DFT results

With evGW0, we obtain for monoclinic BLiO3Sr [P21/c, No. 14] (r²SCAN-relaxed geometry) a calculated minimum direct band gap of 8.14 eV.

In the lab, C (Fd-3m) shows a refractive index of 2.42 (diamond, average index). In the lab, C (graphite, P63/mmc) shows a size of the birefringence of 0.5 (single crystal). Calculations on cubic diamond (carbon) (r²SCAN-relaxed geometry) with HSE06 (remark: on the structure from r²SCAN, of the electrons alone, at long wavelengths) yield a real part of the refractive index of 2.37 and a birefringence Δn of 0.000.

Experiment gives GaP (F-43m) a bulk modulus of 87.4 GPa (zincblende, EXAFS). Calculations on zinc-blende gallium monophosphide with r2SCAN+D4 yield a compression modulus of 90 GPa.

When ZnGeP2 (I-42d) is measured, the band gap is 2.2 eV (chalcopyrite, 0 K, direct). With r2SCAN with independent particles and HSE06's gap, where absorption reaches 1 per μm, we obtain for chalcopyrite ZnGeP2 [I-42d] (on the r2SCAN structure) (remark: by direct transitions alone, 0.48 eV above the indirect gap) a calculated optical gap of 2.37 eV.

With r2SCAN0, we obtain for Na2SrGeS4 [R3c] a formation enthalpy of -1.44 eV/atom.

Calculations on GaNb4S8 [F-43m] with MS2 yield a total magnetic moment per atom of 0.00 Bohr magnetons per atom.

Calculations on cubic Eu3S4 (trieuropium tetrasulfide) [I-43d, No. 220] with BEEF-vdW yield a total magnetic moment per atom of 2.71 Bohr magnetons per atom.

In experiments on TiSi2 (Fddd), the volume is 14.14 Å³/atom (diffraction). Calculations on C54 titanium disilicide [Fddd, No. 70] with HSEsol yield a V/N of 13.6 Å³ per atom.

With HSE06, we obtain for tetragonal Cs2Hg6S7 [P42nm, No. 102] a formation enthalpy of -0.52 eV/atom.

With optB86b-vdW, we obtain for C15 Laves phase CeIr2 a spin magnetic moment of Ce of 0.00 Bohr magnetons.

Experimentally, Pt3V (I4/mmm) has a saturation moment per atom of 0.025 μB (4.2 K, high-field magnetization to 150 kOe). With optB88-vdW, we obtain for D022 Pt3V (remark: in its own antiferromagnetic order) a total magnetic moment per atom of 0.00 Bohr magnetons per atom.

With HSE06, we obtain for monoclinic Al4W [Cm, No. 8] a V/N of 15.9 Å³ per atom.

As measured, NaCl (Fm-3m) has a formation enthalpy of -411 kJ/mol (298 K, thermochemical table). With PBE0, we obtain for rock-salt NaCl [Fm-3m] a formation enthalpy of -1.95 eV/atom.

Calculations on hexagonal close-packed lutecium with r²SCAN yield a total magnetic moment per atom of 0.59 Bohr magnetons per atom.

As measured, BiOCl (P4/nmm) has a smallest direct gap of 3.5 eV (298 K, optical absorption). Calculations on tetragonal bismuthyl chloride with SCAN yield a calculated minimum direct band gap of 3.33 eV.

Experiment gives GeTe (Fm-3m) a = 6.009 Å (NaCl type, high-temperature cubic phase, above about 720 K). Calculations on cubic germanium(II) telluride with r2SCAN+rVV10 yield a lattice parameter a of 5.945 Å.

Calculations on scheelite strontium tungsten oxide (r²SCAN-relaxed geometry) with G0W0@r2SCAN yield a calculated minimum direct band gap of 7.08 eV.

In experiments on CuZn (Pm-3m), the C44 is 82.4 GPa (experiment). With r²SCAN, we obtain for beta-brass (CuZn) [Pm-3m] an elastic tensor component C44 of 96.9 GPa and an elastic tensor component C66 of 96.9 GPa.

Calculations on CsCl-type AlSc with r²SCAN yield a formation enthalpy of -0.48 eV/atom.

In the lab, HfN (Fm-3m) shows a shear modulus of 202 GPa (cubic), a Young's modulus of 530 GPa (fcc), a Poisson's ratio of 0.28 (sound velocity), a C11 of 679 GPa (295 K, neutron scattering) and a C12 of 119 GPa (295 K, neutron scattering). With HSE06+D3, we obtain for rock-salt HfN [Fm-3m] a rigidity modulus μ of the isotropic aggregate of 183 GPa, an E (polycrystalline average) of 458 GPa, a polycrystalline Poisson's ratio ν of 0.251, an elastic tensor component C11 of 684 GPa, an elastic tensor component C12 of 117 GPa and an elastic tensor component C13 of 117 GPa.

In the lab, W (Im-3m) shows a bulk modulus of 300 GPa (single crystal, from elastic constants). With rev-vdW-DF2, we obtain for W [Im-3m] a compression modulus of 316 GPa.

Experiment gives BeO (P63mc) a refractive index of 1.724 (at 589 nm) and a size of the birefringence of 0.014 (single crystal). With PBEsol, we obtain for wurtzite BeO [P63mc] (remark: of the electrons alone, at long wavelengths) a real part of the refractive index of 1.77 and a birefringence Δn of 0.0188.

With HSE06+D3, we obtain for orthorhombic PrPt [Pnma, No. 62] a lattice parameter a of 7.171 Å, a unit cell dimension b of 4.597 Å and a c of 5.648 Å.

Experimentally, PdSc (Pm-3m) has a = 3.283 Å (experimental lattice constant quoted from earlier work). Calculations on CsCl-type PdSc with r2SCAN+D3 yield a lattice parameter a of 3.273 Å.